DFT results

wolframite InTaO4 in P2/c, -1% uniaxial strain along [100] by LAK → average volume per atom 12.4 Å^3/atom; vs experiment: unstrained InTaO4 (P2/c): volume = 11.98 Å³/atom (diffraction)